First-principles data

LiCuH [P4/mmm] (on the lattice of LiPdH) was studied in r2SCAN, where its DOS within ~0.2 eV of E_F equals 0.228 states/eV per atom, its mean Fermi speed equals 8.709 10⁵ m/s, its free-carrier plasma energy averaged over all directions equals 6.881 eV, its Drude plasma frequency for light polarized in the basal plane equals 7.214 eV, its unscreened plasma frequency along c equals 6.161 eV and its ⟨ρλ⟩ (orientational average) equals 9.527 10⁻¹⁶ Ω m².

Lu₄Pd₃PtP₄ [No. 42] was studied in r2SCAN, where its DOS within ~0.4 eV of E_F equals 0.338 states/eV per atom, its maximum zone-centre vibrational frequency of the computational cell equals 375.2 cm^-1 and its ΔE_mix vs. P6̄m2 LuPtP and P6̄m2 LuPdP equals 0.498 meV per atom.

In experiments on SrAl2O4 (P21), the band gap is 6.5 eV. SrAl2O4 [C2] was studied in HSE06, where its computed E_g equals 5.87 eV.

Within HSE06, Be₄IrIn [No. 216] (lattice parameters set to Be₄IrAl values) is found to have a computed E_g of 0.59 eV.

Y₄BiP₂Se [No. 10] was studied in r2SCAN, where its DOS within ~0.2 eV of E_F equals 0.258 states/eV per atom.

Within r2SCAN+SOC, TaNb₄N₅ [No. 38] is found to have a volume per atom of 10.8 Å³ per atom.

Within G0W0+BSE, CaSbO₂Cl [No. 11] (+2% biaxial (001) strain at constant perpendicular cell length) is found to have a ground-state direct-exciton binding energy of 0.862 eV, an energy of the first bright exciton of 5.214 eV and an index of refraction at 589 nm (excitons included) of 2.004.

Measurements on MgMoO4 (C2/m) find an optical gap of 4.97 eV (the energy at which the edge's Urbach tails converge, from 100 to 500 K, by optical absorption, on a single crystal). magnesium molybdate [No. 15] was studied in DD-PBE0, where its computed E_g equals 4.95 eV.

Ge₂PtS₂Te [No. 156] was studied in r2SCAN, where its volume per atom equals 19.9 Å³ per atom.

Within r2SCAN-L, BaNbRhAs2 [I-4m2] is found to have a DOS within ~0.2 eV of E_F of 0.813 states/eV per atom.

Within AM05, SrRhCl6 [R-3m] (remark: doubtful: it includes the strain energy of another functional's geometry) is found to have a formation enthalpy of -1.12 eV atom⁻¹.

CaCoGeSi2 [I4mm] was studied in r2SCAN, where its DOS within ~0.2 eV of E_F equals 0.347 states/eV per atom.

Au₃NbSe₂Te₂ [No. 35] was studied in r2SCAN, where its m_h* (harmonic average over directions) equals 0.331 m_0, its VRH shear modulus G equals 17.80 GPa, its VRH-averaged elastic modulus E equals 45.24 GPa, its Poisson's ratio (Voigt–Reuss–Hill average) equals 0.271 and its longitudinal wave velocity of the polycrystalline aggregate equals 2.697 km/s.

AgCdPO₄ [No. 82] was studied in PBEsol, where its m_e* equals 0.40 m_0.

MgPd₅Se [No. 123] was studied in HSE06, where its DOS within ~0.2 eV of E_F equals 0.251 states/eV per atom.

Sr2PtO4 [Cmmm] (on the lattice of Ca2PtO4) was studied in PBE0-1/3, where its computed minimum direct energy gap equals 4.558 eV.

TiNbAs [P4/nmm] was studied in r2SCAN, where its volume per atom equals 16.8 Å³ per atom.

chalcopyrite-ordered InGaAs₂ was studied in r2SCAN, where its volume per atom equals 25.5 Å³ per atom.

Within PBEsol, SnSeTe [No. 12] (lattice parameters set to PtSeTe values) is found to have a DOS within ~0.2 eV of E_F of 0.326 states/eV per atom.

NbTi₂AlB [No. 123] was studied in HSEsol, where its DOS within ~0.2 eV of E_F equals 0.426 states/eV per atom, its VRH shear modulus G equals 108.5 GPa, its VRH-averaged elastic modulus E equals 266.8 GPa, its stiffness matrix element C11 equals 354.9 GPa, its stiffness matrix element C12 equals 51.08 GPa and its stiffness matrix element C13 equals 70.91 GPa.

Within PBEsol, monoclinic indium orthotantalate is found to have a formation enthalpy of -2.41 eV atom⁻¹.

Within MACE-MPA-0 (machine-learned potential), Ti₃Pb [No. 194] (remark: without LO-TO splitting) is found to have an ω_max(Γ) of 178 cm^-1.

Ca2AlO4 [I4/mmm] was studied in PBEsol, where its computed E_g equals 0.00 eV.

LaCoPoO₆ [No. 149] ((0001) plane strained biaxially by +1.5%) was studied in r2SCAN, where its strain component in the direction normal to (0001) equals -1.589 %.

Ru₂Pt [No. 187] was studied in vdW-DF3-opt1, where its DOS within ~0.2 eV of E_F equals 1.048 states/eV per atom.

In₃GaP₃As [No. 38] ((001) plane strained biaxially by +2%) was studied in HSE06 (remark: without LO-TO splitting), where its ω_max(Γ) equals 331 cm^-1.

Within OFR2, D022 vanadium trialuminide is found to have a DOS within ~0.2 eV of E_F of 0.223 states/eV per atom and a mean Fermi speed of 2.005 10⁵ m/s.

TiMo [No. 139] (lattice parameters set to TiNb values) was studied in HISS, where its computed E_g equals 0.00 eV.

In₄AlPSb₄ [No. 160] was studied in HISS (remark: doubtful), where its computed minimum direct energy gap equals 0.315 eV.

Ba₂Ag₂S₂Se [No. 12] ((001) plane strained biaxially by +3%) was studied in DSH, where its computed E_g equals 2.54 eV.

Experimentally, unstrained ZrGe (Pnma) has a band gap of 0 eV (metallic, no gap). Within PBEsol, zirconium monogermanide [No. 63] (+3% biaxial (001) strain at constant perpendicular cell length) is found to have a computed E_g of 0.00 eV.

Within PBEsol, SiWO₅ [No. 15] is found to have a computed E_g of 2.54 eV.